Computed values

r2SCAN meta-GGA gives trigonal TaNiPt intermetallic (space group P3_112, no. 151) a volume of 14.5 Å³/atom.

r2SCAN meta-GGA gives tetragonal ThFe2P2 (thorium iron phosphide) (space group I4/mmm, no. 139) a volume of 15.3 Å³/atom.

GGA-PBE predicts that cubic ThUC3 (thorium uranium carbide) (space group I2_13, no. 199) has a volume of 14.4 Å³/atom.

r2SCAN+U gives LiFe2AsO6 (space group Pmn21) a volume of 9.9 Å³/atom.

HSE06 hybrid DFT gives hexagonal ordered Cs0.5Rb0.5VH3 (space group P-6m2, no. 187) a volume of 17.2 Å³/atom.

r2SCAN+rVV10 gives CrZr6I12 (space group R-3) a volume of 34.0 Å³/atom.

GGA-PBEsol predicts that tetragonal La2PdCuGe6 (lanthanum palladium copper germanide) (space group P4mm, no. 99) has a volume of 19.4 Å³/atom.

r2SCAN+rVV10 gives 2H-TaTe2 (space group P63/mmc) a volume of 27.6 Å³/atom. In the lab, TaTe2 (C2/m) shows a volume of 26.32 Å³/atom (diffraction).

r2SCAN+U gives rhombohedral CrF3 (chromium fluoride) (space group R-3c, no. 167) a volume of 11.6 Å³/atom.